[SevenNet-0 (machine-learned potential)] HfNb2CN2 [P-3m1], neutral Hf vacancy, 24-atom cell, from the pure elements: formation energy = 2.78 eV
[MACE-MPA-0 (machine-learned potential)] Mg3ZnO4 [R-3m], (11-20) surface, 6.0 Å film: surface energy = 1.83 J/m²
[GGA-PBE] Mn9AgIr2N3 [P-3m1]: volume = 12.2 Å³ per atom
[r²SCAN] CsCdBr3 [P63/mmc], (10-10) surface, 19.8 Å film: mean distance to the nearest neighbour = 2.987 Å, distance between the film's outermost nuclei = 17.93 Å, shortest distance between two atoms = 2.762 Å
[GGA-PBEsol] ThAu2 [P6/mmm]: volume = 21.9 Å³ per atom [experimental value: volume 22.06 Å³/atom (diffraction)]
[mBJ] wurtzite CdSe [P63mc]: calculated widest gap near the Fermi level = 2.022 eV, calculated gap between filled and empty levels = 2.022 eV [experimental value: band gap 1.7 eV (bulk)]
[GGA-PBE] RbC8 [P6/mmm]: density of states within about 0.2 eV of the Fermi level = 0.241 states/eV per atom
[GGA-PBEsol] LaCu2In [Fm-3m]: density of states within about 0.4 eV of the Fermi level = 0.421 states/eV per atom